First-principles data

crystal, space group, case, method, remark, result, experimental value
BaLa₂In₂S₇, Pbam, -, optB88-vdW, -, formation energy -1.70 eV/atom, -
monoclinic CrCl₃, -, -, r²SCAN, -, magnetic moment 0.75 μB/atom, "CrCl3 (rhombohedral low-temperature phase, R-3): saturation moment per atom 0.75 μB (in a saturating field, 2 K, magnetization)"
Mn₁₅Si₂₆, I-42d, -, r2SCAN+D3, -, spin moment of Mn 0.40 μB, -
kieserite-type FeSO₄·H₂O, -, -, r2SCAN+rVV10, -, bulk modulus 57 GPa, bulk modulus 45.2 GPa (high-pressure XRD)
monoclinic CaSi₂O₅, -, -, r2SCAN0, -, computed band gap 8.35 eV, -
InSb₂S₄Cl, C2/m, -, optB88-vdW, -, volume 24.8 Å³/atom, "volume 24.32 Å³/atom (293 K, diffraction)"
PbBi2S4, Pnma, -, r²SCAN, -, lattice constant a 12.212 Å; lattice constant b 4.052 Å; lattice constant c 14.760 Å, "a = 11.79, b = 14.59, c = 4.1 Å (orthorhombic galenobismutite, Pnam, Pnam setting, X-ray diffraction, on the paper's own axes)"
Cs2ZnGe3S8, P21/c, -, HSE06, it relaxed far from the starting structure, volume 30.3 Å³/atom, "volume 27.55 Å³/atom (293 K, diffraction)"
pyrite-type RuSe₂, -, structure from r2SCAN relaxation, B3LYP, -, computed least direct gap 1.84 eV, -
AlB2-type CrB₂, -, -, HSE06, -, Debye temperature 1052 K, Debye temperature 726 K
KInSe2, C2/c, -, BEEF-vdW, -, formation energy -0.94 eV/atom, -
Bi₂ZnB₂O₇, Pba2, -, r2SCAN0, -, computed band gap 4.73 eV, Bi2ZnB2O7 (phase not stated): band gap 3.03 eV
scheelite LiYF₄, -, -, PBEsol, without LO-TO splitting, highest zone-center phonon 453 cm-1, highest zone-centre phonon 447 cm⁻¹ (Raman)
β-Ga₂O₃, C2/m, structure from r2SCAN relaxation, "r2SCAN with independent particles and G0W0's gap, at long wavelengths", -, refractive index 1.82; birefringence 0.0240, refractive index 1.89 (β)
Cs2HgSn3Se8, P212121, -, rVV10, -, volume 34.2 Å³/atom, "volume 33.20 Å³/atom (293 K, diffraction)"
CdCl2-type NiI₂, -, -, r2SCAN0, -, lattice constant a 3.977 Å; lattice constant c 20.929 Å, a = 3.892 Å (CdCl2 type)